First-principles data

PBE0+SOC predicts that B3P2Sb (space group P-4m2) has a calculated VBM–CBM gap of 1.4 eV.
WC predicts that MgYPdGa (space group F-43m) has a calculated VBM–CBM gap of 0.0 eV.
HSE gives B2Al4P5As (space group P3m1) a calculated VBM–CBM gap of 1.3 eV.
HSE predicts that Zn3Al2S5Se (space group R3) (biaxially strained by -1.5% in the (0001) plane, cell otherwise fixed) has a calculated VBM–CBM gap of 3.6 eV.
HSE gives Mg2Sb2Se3SI2 (space group Cm) a calculated VBM–CBM gap of 1.9 eV.
HSE gives SnGeSi4 (space group I-4m2) (ε_biax = -2.25% in the (001) plane) a calculated VBM–CBM gap of 0.7 eV.
TASK predicts that 2H-silver aluminate ([11-20], [0001] shear strain component = +1.12%) has a calculated VBM–CBM gap of 2.4 eV. In experiments on unstrained AgAlO2 (Pna21), the band gap is 2.83 eV.
HSE12s predicts that L21 MnCo2Al (ε_biax = -0.8% in the (001) plane) has a calculated VBM–CBM gap of 0.0 eV.
DSH gives KRbSrCd2S4 (space group Cm) a calculated VBM–CBM gap of 3.7 eV.
PBEsol+D3(BJ) predicts that Na3AuO (space group Pm-3m) (biaxially strained by +3% in the (001) plane, cell otherwise fixed) has a calculated VBM–CBM gap of 1.0 eV.
optB88-vdW predicts that Mo4AuC2As (space group P-6m2) (constrained to the Ta4AuC2As lattice) has a calculated VBM–CBM gap of 0.0 eV.
HSE gives SrGaAs (space group P3m1) (constrained to the SrGaSb lattice) a calculated VBM–CBM gap of 0.8 eV.
GGA-PBEsol predicts that CdZn3S4 (space group Amm2) (ε_biax = -1.6% in the (001) plane) has a calculated VBM–CBM gap of 1.6 eV. Experimentally, Cd0.25Zn0.75S (alloy, P63mc) has a band gap of 3.2 eV (film, optical absorption).
GGA-PBEsol predicts that BaAuCd3 (space group I4mm) has a calculated VBM–CBM gap of 0.0 eV.
HSE06+D3(BJ) predicts that arsenic triselenide (As2Se3) (space group C2/m) (-1% [010] uniaxial strain) has a calculated VBM–CBM gap of 1.0 eV. Measurements on unstrained As2Se3 (amorphous) find an optical gap of 1.73 eV (300 K, bulk glass).
DD-r²SCANH gives Sr2MnSnO6 (space group I4/m) (ε_biax = +2.4% in the (001) plane) a calculated VBM–CBM gap of 1.9 eV.
r²SCAN gives Zn2GaPN4 (space group I-4) (ε_biax = +1% in the (001) plane) a calculated VBM–CBM gap of 2.8 eV.
M06-2X predicts that indium arsenide (InAs) (space group P42/mnm) has a calculated VBM–CBM gap of 3.1 eV. In experiments on InAs (F-43m), the band gap is 0.36 eV (300 K).
HSE predicts that BaSrPH (space group P63mc) has a calculated VBM–CBM gap of 2.5 eV.
r²SCAN+rVV10 predicts that SrMg4 (space group I4/m) has a calculated VBM–CBM gap of 0.0 eV.
PBEsol+D3(BJ)+SOC gives Li3Au3H4F2 (space group Cm) a calculated VBM–CBM gap of 1.1 eV.
HSE gives TiCoCuGa (space group F-43m) (at 4 GPa) a calculated VBM–CBM gap of 0.0 eV.
PBEsol0 gives Ga8PAs6Sb (space group R3m) (constrained to the Al8PAs6Sb lattice) a calculated VBM–CBM gap of 1.0 eV.
HSE gives scandium niobate (ScNbO4) (space group Cmc21) (ε_biax = +0.8% in the (001) plane) a calculated VBM–CBM gap of 4.5 eV. In the lab, ScNbO4 (P2/c) shows an optical gap of 4.8 eV (from a fit with excitons, not a Tauc plot, at room temperature, by diffuse reflectance, on a powder).